According to SCAN, NbTa2VC4 [P4/mmm] (on the lattice of HfTa2VC4) has a density of states within about 0.2 eV of the Fermi level of 0.454 states/eV per atom. According to PBE, LaIrSi3 [I4mm] (+2% biaxial strain in the (001) plane, other dimensions held) has a density of states within about 0.2 eV of the Fermi level of 0.344 states/eV per atom, an energy relative to the unstrained cell of 12.08 meV/atom and a mean in-plane stress, positive in tension of 5.110 GPa. At the PBE+SOC level, AlB2-type titanium diboride [P6/mmm] shows a density of states within about 0.2 eV of the Fermi level of 0.132 states/eV per atom. According to PBEsol, cubic Laves phase yttrium dialuminide has a density of states within about 0.2 eV of the Fermi level of 0.598 states/eV per atom, a Drude plasma energy (mean over directions) of 3.509 eV and a resistivity times mean free path, ρλ (mean over directions) of 17.35 10⁻¹⁶ Ω m². According to PBEsol, CsCl-type LaCd [Pm-3m] has a density of states within about 0.2 eV of the Fermi level of 1.281 states/eV per atom, a mean Fermi velocity of 3.292 10⁵ m/s, a shear modulus (Hill average) of 18.55 GPa, a Young's modulus (Hill average) of 49.60 GPa, an elastic constant C11 of 59.33 GPa and an elastic constant C12 of 46.37 GPa. At the PBEsol level, In (indium) [I4/mmm] (+1% biaxial strain in the (110) plane) shows a density of states within about 0.2 eV of the Fermi level of 0.433 states/eV per atom, a mean Fermi velocity of 15.34 10⁵ m/s, a Drude plasma energy (mean over directions) of 10.63 eV, a resistivity times mean free path, ρλ (mean over directions) of 7.069 10⁻¹⁶ Ω m² and a mean in-plane stress, positive in tension of -0.075 GPa. When unstrained In (I4/mmm) is measured, the plasma energy is 10.9 eV (unrestricted Drude plus two-Lorentz fit). According to PBEsol, CaGe2 (calcium digermanide) [I4/mmm] has a density of states within about 0.2 eV of the Fermi level of 0.489 states/eV per atom and a mean Fermi velocity of 5.914 10⁵ m/s. According to PBEsol, B2 YZn [Pm-3m] has a density of states within about 0.2 eV of the Fermi level of 1.142 states/eV per atom, a mean Fermi velocity of 2.914 10⁵ m/s, a shear modulus (Hill average) of 34.77 GPa, a Young's modulus (Hill average) of 88.77 GPa, an elastic constant C11 of 95.75 GPa and an elastic constant C12 of 51.50 GPa. In the lab, it shows a C11 of 99.7 GPa (single crystal, single-crystal measurement) and a C12 of 46.5 GPa (single crystal, single-crystal measurement). At the optB88-vdW level, TiAu2Al [Fm-3m] shows a density of states within about 0.2 eV of the Fermi level of 0.565 states/eV per atom and a mean Fermi velocity of 4.171 10⁵ m/s. At the LDA level, CaNi2Ge2 [I4/mmm] shows a density of states within about 0.2 eV of the Fermi level of 0.600 states/eV per atom. At the vdW-DF-cx level, TaNbN2 [P4/mmm] shows a density of states within about 0.2 eV of the Fermi level of 0.473 states/eV per atom. At the PBEsol level, Ta3VC2 [P3m1] shows a density of states within about 0.2 eV of the Fermi level of 0.332 states/eV per atom, a shear modulus (Hill average) of 139.1 GPa, a Young's modulus (Hill average) of 353.9 GPa, an elastic constant C11 of 485.8 GPa, an elastic constant C12 of 153.2 GPa and an elastic constant C13 of 141.0 GPa. According to PBE, Nb2AlC MAX phase (-4.5% biaxial strain in the (10-10) plane) has a density of states within about 0.2 eV of the Fermi level of 0.373 states/eV per atom. According to SCAN, ThCr2Si2-type Co2ScSi2 has a density of states within about 0.2 eV of the Fermi level of 0.389 states/eV per atom. At the SCAN level, ThCr2Si2-type BaRu2As2 [I4/mmm] shows a density of states within about 0.2 eV of the Fermi level of 0.332 states/eV per atom. At the LDA level, Sc3ZnC [Pm-3m] shows a density of states within about 0.2 eV of the Fermi level of 1.497 states/eV per atom.